DFT results

1. NaI (P63/mmc), temperature: 300: Boltzmann equation in r²SCAN+rVV10 mean lattice thermal conductivity in r2SCAN with dispersion forces at 300 K 1.26 W/(m K); vs lab value: NaI (NaCl structure, Fm-3m): thermal conductivity 1.33 W/(m K) (298 K)
2. orthorhombic MgSnN2, temperature: 300: Boltzmann equation in r²SCAN+rVV10 mean lattice thermal conductivity in r2SCAN with dispersion forces at 300 K 44.7 W/(m K), lattice thermal conductivity in its worst direction at 300 K by the Boltzmann equation in r2SCAN 41.68 W/(m K), ratio of the best direction's lattice thermal conductivity to the worst's at 300 K by the Boltzmann equation in r2SCAN 1.18, mean width of the phonons, as a share of their frequency, at 300 K by the Boltzmann equation in r2SCAN 0.4 %, share of the lattice thermal conductivity that is tunnelling between modes at 300 K by the Boltzmann equation in r2SCAN 0.0 %
3. B1 PbTe, temperature: 300: Boltzmann equation in r²SCAN+rVV10 mean lattice thermal conductivity in r2SCAN with dispersion forces at 300 K 1.77 W/(m K), lattice thermal conductivity in its worst direction at 300 K by the Boltzmann equation in r2SCAN 1.77 W/(m K), ratio of the best direction's lattice thermal conductivity to the worst's at 300 K by the Boltzmann equation in r2SCAN 1.00, mean width of the phonons, as a share of their frequency, at 300 K by the Boltzmann equation in r2SCAN 5.3 %, share of the lattice thermal conductivity that is tunnelling between modes at 300 K by the Boltzmann equation in r2SCAN 6 %; vs lab value: thermal conductivity 2 W/(m K) (300 K)